When rhombohedral Cd5SSeTe3 [R3m] is calculated with DFT (PBEsol), the formation energy is -0.44 eV per atom.

When L12 Pt3Pb [Pm-3m] is calculated with hybrid DFT (HSE06), the volume is 16.9 Å³ per atom. In experiments on Pt3Pb (Pm-3m), the volume is 16.71 Å³/atom (diffraction).

When tetragonal Cs5CuO2Te [P4/mmm] is calculated with DFT (PBEsol) (remark: doubtful), the mean electronic relative permittivity is 3.882 and the long-wavelength refractive index (mean over directions) is 1.970.

When monoclinic AuInPd4 [C2/m] (at 9 GPa) is calculated with hybrid DFT (HSE06), the volume is 15.3 Å³ per atom.

We ran PET-OMat-S (machine-learned potential) on LaAg2Si2 [I4/mmm] and found that its volume is 19.9 Å³ per atom. As measured, it has a volume of 19.63 Å³/atom (diffraction).

When orthorhombic Na3S2Se2V [Cmm2] is calculated with r²SCAN+D3(BJ), the formation energy is -1.08 eV per atom.

We ran RPA@r²SCAN on cubic zirconium monosilicide [F-43m] and found that its energy relative to the Cmcm structure is 1422 meV/atom.

We ran PET-OMat-S (machine-learned potential) on monoclinic AgHg2InSSe3 [Cm] and found that its volume is 29.0 Å³ per atom.

We ran hybrid DFT (HSE06) on orthorhombic CdPd2Pt2 [Immm] and found that its density of states within about 0.2 eV of the Fermi level is 0.547 states/eV per atom.

When orthorhombic BeS2Se2Zn3 [Cmm2] (+1% biaxial strain in the (001) plane) is calculated with WC, the calculated smallest direct gap is 1.991 eV.

We ran HSE12 on Zn2CdS2Se [P3m1] and found that its volume is 18.4 Å³ per atom.

We ran DFT (PBEsol) on tetragonal BaMgSi [P4/nmm] and found that its density of states within about 0.2 eV of the Fermi level is 0.115 states/eV per atom.

When triclinic As3Mg2PPbSn [P1] is calculated with HISS, the calculated band gap is 1.34 eV.

When Cd5ZnS4Te2 [Cm] is calculated with PET-MAD-S 1.6+D3(BJ) (machine-learned potential), the volume is 26.9 Å³ per atom.

When rhombohedral NSbTi2 [R3m] is calculated with DFT (r2SCAN), the resistivity times mean free path, ρλ (in the basal plane) is 11.02 10⁻¹⁶ Ω m² and the resistivity times mean free path, ρλ (along c) is 15.30 10⁻¹⁶ Ω m².

When trigonal Be5CdS5Se [P3m1] is calculated with r²SCAN-L, the hole mass (harmonic mean over directions) is 0.725 m_e.

We ran DFT (PBEsol) on orthorhombic CuInSrZn2 [Imm2] and found that its bulk modulus is 60 GPa.

When orthorhombic C4InScZr2 [Cmmm] (on the lattice of ScInZr2N4) is calculated with hybrid DFT (HSE06), the calculated band gap is 0.00 eV.

When orthorhombic CoPd5 [Cmmm] is calculated with PET-OMat-S (machine-learned potential), the lowest optical phonon at the zone centre (negative if imaginary) is 119.6 cm⁻¹.

When cubic NaO2Rh [Fd-3m] is calculated with DFT (PBEsol), the volume is 10.7 Å³ per atom. Experimentally, NaO2Rh (R-3m) has a volume of 10.75 Å³/atom (diffraction).

We ran SevenNet-0 (machine-learned potential) on Pt2Co5NiGe4 [Fmm2] and found that its volume is 13.2 Å³ per atom.

We ran hybrid DFT (HSE06) on triclinic Cs2Hf2Hg3S8 [P-1] and found that its calculated smallest direct gap is 3.088 eV.

We ran MACE-MPA-0 (machine-learned potential) on cubic BiKNaRb [F-43m] and found that its longitudinal speed of sound in a polycrystal is 2.533 km/s, its transverse speed of sound in a polycrystal is 1.355 km/s and its elastic Debye temperature is 135.2 K.

We ran PET-OMat-S+D3(BJ) (machine-learned potential) on orthorhombic Cd4PbS3Se2 [Imm2] (remark: without LO-TO splitting) and found that its highest zone-center phonon frequency is 276 cm⁻¹.